First-principles data

compound & symmetry & functional & remark & volume [Å³/atom] & measured \\
\hline
wurtzite zinc monosulfide & P6$_3$mc, No. 186 & HSE06 hybrid DFT & - & 20 & volume = 19.81 Å³/atom (diffraction) \\
ZrAu2 & I4/mmm & revPBE+D3 & - & 18 & - \\
rock-salt indium(II) telluride & - & optB86b-vdW & - & 30 & volume = 29.22 Å³/atom (diffraction) \\
cubanite (CuFe$_2$S$_3$) & - & PBE0 & - & 19 & volume = 18.68 Å³/atom (diffraction) \\
cubic potassium trifluorocobaltate(II) & - & r²SCAN0 & - & 13 & volume = 13.49 Å³/atom (diffraction) \\
indium trifluoride (InF$_3$) & R$\bar{3}$c, No. 167 & r2SCAN meta-GGA & - & 15 & volume = 15.19 Å³/atom (diffraction) \\
Pb$_2$VO$_2$(SeO$_3$)$_2$Cl & P2$_1$, No. 4 & rev-vdW-DF2 & - & 16 & volume = 15.75 Å³/atom (293 K, diffraction) \\
chalcopyrite ZnSnP2 & I-42d & BLYP & - & 25 & - \\
cobaltous bromide (CoBr$_2$) & P$\bar{3}$m1, No. 164 & BLYP & it relaxed far from the starting structure & 46 & - \\
DyFeO3 & Pnma & DFT-LDA & - & 10 & volume = 11.31 Å³/atom (293 K, diffraction) \\
potassium metaperiodate (KIO$_4$) & I4$_1$/a, No. 88 & HSEsol & - & 17 & volume = 17.49 Å³/atom (diffraction) \\
Ba$_3$InS$_4$Cl & I4/mcm, No. 140 & r²SCAN+rVV10 & - & 28 & volume = 27.93 Å³/atom (296 K, diffraction) \\